Calculated properties

## SnSTe [#187]
rVV10 results
wavenumber of the lowest-lying optical phonon at the Brillouin zone centre (negative if imaginary): -60.37 1/cm

## PtMg$_2$BaSi [#107]
r²SCAN-L results
electronic density of states near the Fermi level (within about 0.2 eV): 0.420 states/eV per atom

## MoTa$_7$ [#123]
HSE06 results
remark: without LO-TO splitting
maximum zone-center phonon frequency (no LO-TO splitting): 205 1/cm

## SeP$_2$O$_6$F$_2$ [#147]
LDA results
orientationally averaged effective hole mass (harmonic average): 3.427 m0

## Mo$_2$WSTe$_3$Se$_2$ [#8], biaxially strained by +1.5% in the (001) plane
r²SCAN+SOC results
calculated direct band gap: 1.066 eV

## AlTi$_2$C MAX phase [#194]
PBEsol results
basal-plane resistivity due to electron-phonon scattering at room temperature: 8.360 μΩ-cm
e-ph resistivity at room temperature (I ∥ c): 34.09 μΩ-cm
λ: 0.151
electron MFP at room temperature: 15.95 nm
measured: resistivity = 40 μΩ cm (ceramic), resistivity = 36 μΩ cm (295 K)

## Ga$_3$BP$_3$Sb [#156]
PET-OMAD-S (machine-learned potential) results
polycrystalline shear modulus in the Voigt-Reuss-Hill approximation: 33.83 GPa
Young's modulus (Voigt–Reuss–Hill average): 88.66 GPa
elastic stiffness c11: 112.6 GPa
elastic stiffness c12: 49.34 GPa
elastic stiffness c13: 53.33 GPa
elastic stiffness c33: 180.9 GPa

## Sb4GaP4As [Imm2]
r²SCAN+SOC results
electronic density of states near the Fermi level (within about 0.2 eV): 0.311 states/eV per atom

## Pt3Cu [Cmmm]
MACE-MPA-0 (machine-learned potential) results
cell volume per atom: 14.8 Å³ per atom

## θ-Al$_2$O$_3$
rigid-ion Morse (force field) results
cell volume per atom: 8.9 Å³ per atom
measured: volume = 9.37 Å³/atom (diffraction)

## TiPtCu2 [P4/mmm]
PET-OMat-S (machine-learned potential) results
elastic stiffness c44: 43.02 GPa
Poisson's ratio from the Hill-averaged bulk and shear moduli: 0.396

## zinc-blende InN, under 2.5 GPa
r²SCANh results
cell volume per atom: 15.2 Å³ per atom
measured: InN (P63mc) at ambient pressure: volume = 15.39 Å³/atom (diffraction)

## AlIrHfMg [#216]
BLYP results
electronic density of states near the Fermi level (within about 0.2 eV): 0.341 states/eV per atom
Fermi-surface average of v$_F$: 3.576 10⁵ m/s

## full-Heusler GaMnCo$_2$, under uniaxial strain of +4.5% in the [111] direction
PET-OMat-S (machine-learned potential) results
cell volume per atom: 11.8 Å³ per atom

## PtMn [P4/mmm], +1.5% biaxial strain in the (110) plane
r2SCAN results
strain component in the direction normal to (110): -1.558 %

## NaAlO2 [I-42d], on the lattice of NaGaO2
PET-OMat-S (machine-learned potential) results
wavenumber of the lowest-lying optical phonon at the Brillouin zone centre (negative if imaginary): 109.2 1/cm